{"compound": "Hf5Al2C3 (hafnium aluminum carbide)", "space_group": "No. 166", "method": "DFT-PBEsol", "D_calc [g cm⁻³]": 10.53, "signed distance to the hull of all other phases (positive above) [meV/atom]": 3, "DOS at E_F [per eV per atom]": 0.26}
{"compound": "In6WO12 (indium tungsten oxide)", "space_group": "No. 148", "method": "DFT-r2SCAN", "net spin moment [μB per atom]": 0.0}
{"compound": "Cu2CdIn2Se5 (copper cadmium indium selenide)", "space_group": "No. 20", "system": "(401) face", "method": "DFT-r2SCAN", "E_surf [J/m^2]": 0.4}
{"compound": "NaTc3As2 (sodium technetium arsenide)", "space_group": "No. 12", "method": "DFT-r2SCAN", "volume per atom [Å3/atom]": 18}
{"compound": "Rb3NaTe2 (rubidium sodium telluride)", "space_group": "No. 72", "method": "G₀W₀@r²SCAN", "G0W0 Fermi surface complexity factor for holes": 1.2, "minimum directional hole effective mass (G₀W₀) [m_e]": 4.26, "m_h* (G0W0, heaviest direction) [m_e]": 34.8, "assured hole Fermi-surface complexity factor N_v*K* at the G₀W₀ level": 1.2, "assured hole density-of-states effective mass (G0W0) [m_e]": 7.86}
{"compound": "BaRh2Si2", "space_group": "P21/c", "method": "r²SCAN, with independent particles", "Im(ñ) of the film at 365 nm": 1.93, "refractive index n of the film at 365 nm": 2.08}
{"compound": "AgHg2GaS4 (silver mercury gallium sulfide)", "space_group": "No. 121", "method": "MPB, on r²SCAN with the gap of HSE06", "shortest anomalous-dispersion wavelength λ_min of a waveguide [nm]": 1293}
{"compound": "La4Bi3", "space_group": "I-43d", "method": "r²SCAN+rVV10, quasi-harmonic to first order", "(∂P/∂T)_V at 300 K (r2SCAN) [MPa/K]": 1.60, "r2SCAN mean Grüneisen constant at 300 K including London dispersion": 1.30, "direction-averaged linear CTE at 300 K (r2SCAN+rVV10) [ppm/°C]": 10.5}
{"compound": "AgTeO3", "space_group": "No. 11", "method": "DFT-r2SCAN", "r2SCAN high-frequency relative permittivity": 5.02}
{"compound": "V2GaC (vanadium gallium carbide)", "space_group": "No. 194", "method": "r²SCAN, from the Fermi surface", "average Drude plasma frequency [eV]": 4.01}
{"compound": "intermetallic PtSn4", "space_group": "No. 68", "system": "(111) face", "method": "DFT-PBEsol", "work function Φ [eV]": 4.2, "measured": "PtSn4 (orthorhombic PtSn4, Ccce): work function = 4.7 eV (film, (010) face, photoemission secondary electron cut-off)"}
{"compound": "PrPd2Ga3", "space_group": "P6/mmm", "method": "linear response in r²SCAN", "electron-phonon interaction constant λ": 0.54}